With PBE, we obtain for B2 RuAl a volume of 13.6 Å³/atom. In the lab, it shows a volume of 13.39 Å³/atom (diffraction). Calculations on FeAl in No. 221 (-2% uniaxial strain along [001]) with PBE yield a total magnetic moment per atom of 0.37 Bohr magnetons per atom. Calculations on wurtzite SiGe in P63mc with SCAN (remark: doubtful: it includes the strain energy of another functional's geometry) yield a total energy with respect to the R3m structure of 17.01 meV per atom. Calculations on Al2B2N3P in No. 38 with PBE (remark: doubtful: it includes the strain energy of another functional's geometry) yield a formation energy from the elements of -0.47 eV atom⁻¹. With LDA, we obtain for Pb6C5Ge in No. 156 a density of states within about 0.4 eV of the Fermi energy of 0.226 states/eV per atom. Calculations on In4TeSe2S in No. 156 with PBE+D3(BJ) (remark: without LO-TO splitting) yield a highest-frequency Γ mode without LO–TO splitting of 244 cm-1. With WC, we obtain for Hf4C3N in No. 221 a density of states within about 0.2 eV of the Fermi energy of 0.181 states/eV per atom. Calculations on ZrTe2 in No. 164 (at 2 GPa) with LDA yield a density of states within about 0.2 eV of the Fermi energy of 0.347 states/eV per atom and a ⟨vF⟩ of 5.856 10⁵ m/s. With PW91, we obtain for an atomically thin sheet of MgZnCl4 an IP of 8.02 eV. Calculations on SnGeSi2O8 in Pm (+2% biaxial strain in the (010) plane) with PBE yield an E(ε) − E(0) of 8.148 meV per atom and a mean in-plane stress (negative in compression) of 6.737 GPa. Calculations on rock-salt AlP with r2SCAN yield a formation energy from the elements of -0.38 eV atom⁻¹. In the lab, AlP (F-43m) shows a formation enthalpy of -166.5 kJ/mol, or -0.8628 eV/atom (single crystal, 298 K). With PBEsol, we obtain for Cd3S2Se in Cm (-2.25% biaxial strain in the (100) plane) an orientationally averaged effective hole mass (harmonic average) of 0.261 m_e, an E(ε) − E(0) of 5.996 meV per atom and a mean in-plane stress (negative in compression) of -1.523 GPa. Calculations on HfN in P63/mmc (-1.2% uniaxial strain along [0001]) with PBEsol (remark: doubtful) yield a ⟨vF⟩ of 5.091 10⁵ m/s. Calculations on MnVO3 in No. 148 (at 3 GPa) with PBEsol yield a highest spin moment of any atom of 3.884 μB. Calculations on HfZrO4 in R-3m (at 3 GPa) with MACE-MPA-0 (machine-learned potential) yield a softest optical mode frequency at q = 0 (negative if unstable) of 96.44 cm-1. Calculations on Ba2HfZrO6 in No. 123 with HSE06@PBE yield a calculated band gap of 5.17 eV. Calculations on Cs2BaSnI6 in P4/m (+1% biaxial strain in the (001) plane, other dimensions held) with PET-MAD-S 1.6 (machine-learned potential) yield an E(ε) − E(0) of 0.959 meV per atom and a mean in-plane stress (negative in compression) of 0.290 GPa. Calculations on TaW3Ag in Cm (-1% uniaxial strain along [001]) with PBE (remark: doubtful: the average over energy may be far from the value at the Fermi level itself, and can even change the other way) yield a density of states within about 0.2 eV of the Fermi energy of 0.648 states/eV per atom. With r2SCAN, we obtain for rock-salt PbSe in No. 225 (-2% biaxial strain in the (001) plane) a volume of 28.3 Å³/atom. When unstrained PbSe (Fm-3m) is measured, the volume is 28.45 Å³/atom (120 K, diffraction). With r2SCAN, we obtain for a sheet of WMoTe4 (remark: doubtful: it includes the strain energy of another functional's geometry) a formation energy from the elements of -0.19 eV atom⁻¹. With PBE, we obtain for CuP2 in P21/c a cell parameter a of 5.806 Å, a b-axis lattice constant of 4.828 Å, a c-axis length of 7.545 Å, a theoretical density of 4.269 g/cc, a mean nearest-neighbour (NN) spacing of 2.229 Å and a lattice parameter β (conventional cell) of 112.6 degrees. Experimentally, it has a = 5.8, b = 4.806, c = 7.526 Å (X-ray diffraction, on the paper's own axes) and a density of 4.2 g/cm³. Calculations on half-Heusler MgLiN with PBE yield a theoretical density of 2.391 g/cc, a mean nearest-neighbour (NN) spacing of 2.169 Å, a cell parameter a of 5.009 Å and a mean distance d_avg of the 4 nearest atoms from the Li site of 2.169 Å. In the lab, MgLiN (F-43m) shows a = 4.97 Å (filled zincblende). In the lab, MgLiN (antifluorite type) shows a density of 2.41 g/cm³. With PBEsol, we obtain for C3Si2 in R3m (+0.5% biaxial strain in the (0001) plane) (remark: doubtful: the gap is so narrow that the bands may be inverted) an effective mass of electrons of 0.40 m_e. Calculations on In2CS in R3m with PET-OMat-S (machine-learned potential) yield a volume of 21.5 Å³/atom. Calculations on GaAl6P7 in No. 119 with PBEsol (remark: doubtful) yield an effective mass of electrons of 0.34 m_e. With PBE, we obtain for MnGe in No. 198 a density of states within about 0.2 eV of the Fermi energy of 0.395 states/eV per atom, a DOS spin polarization near EF of -33.40 % and a highest spin moment of any atom of 2.312 μB. In the lab, it shows an ordered moment of 1.83 μB (B20 cubic, for Mn, 10 K, neutron powder diffraction). Calculations on TiSiO4 in C2 (+2% biaxial strain in the (001) plane) with PBEsol (remark: doubtful) yield an orientationally averaged effective hole mass (harmonic average) of 1.843 m_e. With SevenNet-0 (machine-learned potential), we obtain for La2S2Te in No. 164 a formation energy from the elements of -2.06 eV atom⁻¹. Calculations on TiVO4 in No. 31 (+1.5% biaxial strain in the (001) plane, other dimensions held) with PBE+U yield a total magnetic moment per atom of 0.17 Bohr magnetons per atom. Calculations on RuTiSi4 in R-3m with PET-OMat-S (machine-learned potential) yield a K0 of 131 GPa. Calculations on In2Ga2PSb3 in No. 160 with PBEsol yield a volume of 29.2 Å³/atom. With AM05, we obtain for L12 Cu3Ag in No. 221 (+2% biaxial strain in the (001) plane, other dimensions held) (remark: without LO-TO splitting) a highest-frequency Γ mode without LO–TO splitting of 233 cm-1.